First-principles data

monoclinic ordered Cd0.5Zn0.5Te in No. 8 (+3% biaxial strain in the (001) plane, other dimensions held) was studied in r2SCAN, where its effective mass of electrons equals 0.09 mₑ.
Within PBEsol, orthorhombic Al4MnNiRh2 in No. 65 is found to have a computed VBM–CBM gap of 0.0 eV.
Within PBEsol, TaNbN in Cm is found to have a shortest Ta–X distance (X in the first shell) of 2.131 Å and a largest Ta–ligand distance in the first coordination shell of 2.147 Å.
tetragonal BiOCl in P4/nmm (at 2 GPa) was studied in HSE06@PBE, where its computed VBM–CBM gap equals 3.7 eV. When BiOCl (layered tetragonal, P4/nmm) at ambient pressure is measured, the band gap is 3.3 eV (powder, diffuse reflectance).
Within HSE06, HfSnSe4 in P-3m1 (at 3 GPa) is found to have a computed smallest direct gap of 1.560 eV.
tetragonal AsLaRh in No. 109 (-1.5% uniaxial strain along [110]) was studied in r2SCAN, where its density of states within about 0.2 eV of the Fermi energy equals 0.495 states/eV per atom, its total energy per atom referenced to zero strain equals 1.443 meV/atom and its uniaxial tensile stress (negative in compression) equals -1.373 GPa.
Within PBE, hexagonal Al3Sb3Zr10 in No. 189 (+2.4% biaxial strain in the (0001) plane) is found to have a volume of 23 Å3/atom.
orthorhombic AlIn2N3 in No. 36 was studied in RPBE, where its volume equals 14 Å3/atom.